Calculated properties

- Sc4InGeC2 in P-6m2, neutral Sc_Ge, 32-atom cell, from the pure elements: PET-OMAD-S (machine-learned potential) formation energy 1.56 eV
- Cd5SeTe4 in Cm, S substituting for Te (site 2 of 2), 1 in 12: B3LYP theoretical widest gap near the Fermi level 1.580 eV, theoretical gap between filled and empty levels 1.580 eV [expt.: undoped Cd5SeTe4 (alloy, F-43m): band gap = 1.43 eV (photoluminescence)]
- SrYGa in P4/nmm, neutral H_i, 24-atom cell: TASK (remark: doubtful: the cells may differ in a second way, such as a distortion that only some of them made, so their differences needn't come from the stated change) density of states within about 0.4 eV of the Fermi level 0.245 states/eV per atom
- La6BiSe5 in C2/m, (010)-oriented surface, 6.5 Å film: hybrid DFT (HSE06) density of states within about 0.2 eV of the Fermi level 0.447 states/eV per atom
- Ta2AuAl in P4/mmm, (110)-oriented surface, 6.0 Å film: DFT (r2SCAN) mean distance to the nearest neighbour 2.801 Å, distance between the film's outermost nuclei 4.104 Å, shortest distance between two atoms 2.773 Å
- MgCdZnSe3 in P63mc: hybrid DFT (HSE06) theoretical smallest direct gap 2.082 eV, hole mass (harmonic mean over directions) 0.524 m_e
- AlIn7 in P-6m2: hybrid DFT (HSE06) density of states within about 0.4 eV of the Fermi level 0.409 states/eV per atom
- NbCoGe in F-43m, neutral Ge vacancy, 48-atom cell: DFT-PBEsol (remark: doubtful: the moment doesn't fit the electron count, so bands are partly filled on this k-mesh) net spin moment of the cell 1.623 μB, largest spin moment on one atom 0.088 μB
- Cu3AgGe2S6 in P1: DFT (r2SCAN) volume 19.2 Å³ per atom
- TaMo2S3Se3 in Cm: DFT (LDA) density of states within about 0.2 eV of the Fermi level 0.361 states/eV per atom
- HfMoO4 in Cmmm, neutral O vacancy (next to 1 Hf and 2 Mo), 24-atom cell: DFT (r2SCAN) mean outward shift of the defect site's first shell of neighbours -0.064 Å, largest shift of a host atom 0.121 Å
- A15 Nb3Ir, Pt_Ir, 1 in 8: AM05 density of states within about 0.4 eV of the Fermi level 0.801 states/eV per atom
- Cd2SPo in I-42d, (110)-oriented surface, 8.9 Å film: hybrid DFT (HSE06) electron affinity 3.92 eV
- InCrFBr2 in P4/mmm, neutral V_Cr, 30-atom cell: r²SCAN+rVV10 density of states within about 0.4 eV of the Fermi level 0.083 states/eV per atom, spin polarisation near the Fermi level 98.04 %, net spin moment of the cell 18 μB, largest spin moment on one atom 3.149 μB
- Hf2WIrO8 in Cmm2, neutral V_Hf (site 2 of 2), 24-atom cell, from the pure elements: DFT-PBEsol formation energy 7.32 eV
- MgPbSSe in P-6m2, Al_Mg, under +1.6% of biaxial strain in the (0001) plane (on the ordered crystal's own axes), 25% Al: DFT-PBEsol lattice constant a 3.982 Å, lattice constant c 13.91 Å, mean distance from the doped site to its 7 nearest neighbours 2.725 Å, change in volume per atom 1.556 %